crystal; space group; system; functional; remark; result; expt.
Ti3NbRu; R3m; -; rev-vdW-DF2; -; "DOS within ~0.4 eV of E_F 1.117 states/eV per atom; alloy formation enthalpy from the R-3m parent compounds Ti4Ru and Nb4Ru -6.027 meV/atom"; -
NaPd2H; Fd-3m; -; GGA-PBEsol; -; "Voigt–Reuss–Hill shear modulus 15.19 GPa; E_VRH 42.81 GPa; C11 96.62 GPa; C12 69.63 GPa; C44 16.44 GPa; isotropic Poisson ratio (VRH) 0.409"; -
Cd4TaNbN6; C2; -; HISS; -; conduction-band effective mass 0.55 m₀; -
ordered Sn0.5Ge0.2Si0.3; Imm2; -; DFT-LDA; -; atomic volume 27.1 Å³/atom; -
Ti2TaC3; P-3m1; -; WC; -; calculated bandgap energy 0.00 eV; -
ordered Ga0.75Al0.25Sb0.25As0.75; Pmm2; -; DFT-LDA; -; direction-averaged hole mass m_h (harmonic mean) 0.086 m₀; -
MgTaSb; P4/nmm; -; r²SCAN; -; atomic volume 21.2 Å³/atom; -
BeZnSeTe; P3m1; -; GGA-PBEsol; -; static ε_r 9.3; -
3R-copper indium oxide; -; uniaxially strained by -1.5% along [11-20]; HISS; -; "calculated E_g (direct) 3.700 eV; E_strained − E_unstrained 1.590 meV/atom; applied uniaxial stress (σ > 0 for tension) -2.544 GPa"; -
ilmenite-type zinc metatitanate; -; ε = +2.25% along [0001], all other strain components zero; DFT-LDA; -; "E_strained − E_unstrained 4.035 meV/atom; applied uniaxial stress (σ > 0 for tension) 6.074 GPa"; -
InAl3AsSb3; P3m1; on the lattice of InGa3AsSb3; PET-MAD-S 1.6 (machine-learned potential); without LO-TO splitting; highest optical phonon frequency at Γ 353 cm-1; -
LaPdGe; I41md; -; HSE; -; calculated bandgap energy 0.00 eV; -
BaMg2S3; P-3m1; -; PET-OMat-S (machine-learned potential); -; lowest ω_opt(Γ) (< 0 if imaginary) 80.98 cm-1; -
KNaLiVTe4; I-4; -; GGA-PBEsol; -; lowest ω_opt(Γ) (< 0 if imaginary) 28.80 cm-1; -
LaIr3Pt2; P6/mmm; -; PET-OMat-S (machine-learned potential); -; bulk modulus K 199 GPa; -
KGaPH; P3m1; -; GGA-PBEsol; -; "C33 41.44 GPa; C44 24.36 GPa; isotropic Poisson ratio (VRH) 0.223; polycrystalline longitudinal sound velocity 4.973 km/s; transverse sound velocity v_t of the polycrystalline aggregate 2.968 km/s; Debye characteristic temperature from elastic data 363.1 K"; -
ordered Rb2S0.5Se0.5; P4/mmm; +0.5% isotropic strain within the (001) plane; HSE03+SOC; without LO-TO splitting; highest optical phonon frequency at Γ 153 cm-1; -
NiAs-type MgTe; P63/mmc; -; RS-DDH; -; calculated E_g (direct) 2.724 eV; MgTe (F-43m): band gap = 3.5 eV (quoted in the Experimental column of Table 1)
Na3MnH6; R-3; biaxially strained by -3.6% in the (11-20) plane, cell otherwise fixed; AM05; -; largest atomic spin magnetic moment 2.105 Bohr magnetons; -
Hf2MoPt; Fm-3m; -; WC; -; "DOS within ~0.2 eV of E_F 0.352 states/eV per atom; mean carrier speed at the Fermi energy 4.458 10⁵ m/s"; -
ordered Al0.25Ga0.75P0.75As0.25; Pm; -; MN12-SX; -; calculated bandgap energy 1.92 eV; -
LaSi2NbO8; I-4m2; -; PET-OMat-S (machine-learned potential); without LO-TO splitting; highest optical phonon frequency at Γ 1004 cm-1; -
zircon-type scandium vanadate; I41/amd; -; r²SCANh; -; calculated bandgap energy 3.85 eV; optical gap = 3.49 eV (77 K, lowest band of the luminescence excitation spectrum)
PdPtF6; R-3; -; r²SCAN; -; "a 5.033 angstrom; c 14.49 angstrom; mass density 6.512 g/cm3; mean nearest-neighbour distance 1.988 angstrom; shortest F nearest-neighbour distance 1.971 angstrom; maximum distance from F to its first-shell neighbors 2.107 angstrom"; a = 5.038, c = 14.316 Å (diffraction)